[GGA-PBE] normal spinel Mg2SnO4 (Fd-3m): density = 4.712 g/cm³, mean distance to the nearest neighbour = 2.024 Å, lattice constant a = 8.672 Å, mean distance from the Sn site to its 4 nearest neighbours = 1.993 Å [lab value: density = 4.74 g/cm³, a = 8.58 Å (spinel)]
[revTPSS] ZnSiN2 (P-6m2) (remark: doubtful: it includes the strain energy of another functional's geometry): energy of formation = 0.43 eV per atom
[r²SCAN] MnP-type PdGe (Pnma): volume = 16.1 Å³ per atom [lab value: volume = 15.75 Å³/atom (diffraction)]
[HSE06@PBE] Sn3ZnO4, 2D sheet, both in-plane lattice constants changed by +3%: theoretical band gap = 3.37 eV
[PBE+D3(BJ)] ordered W0.5Mo0.5S2 (P-6m2), +3% (0001) biaxial strain: theoretical band gap = 0.43 eV [lab value: unstrained W0.5Mo0.5S2 (alloy, P63/mmc): band gap = 1.4 eV (photoluminescence at ambient conditions)]
[GGA-PBEsol] Ni: density = 9.399 g/cm³, mean distance to the nearest neighbour = 2.448 Å, lattice constant a = 3.462 Å, mean distance from the Ni site to its 12 nearest neighbours = 2.448 Å [lab value: density = 8.9 g/cm³ (fcc, 298 K), a = 3.52 Å]
[PET-MAD-S 1.6+D3(BJ) (machine-learned potential)] ordered InTe0.5Se0.5 (R3m) (remark: without LO-TO splitting): top optical phonon = 218 cm⁻¹
[PBE+U] Gd4FeGa6Ge6 (Im-3m): volume = 19.2 Å³ per atom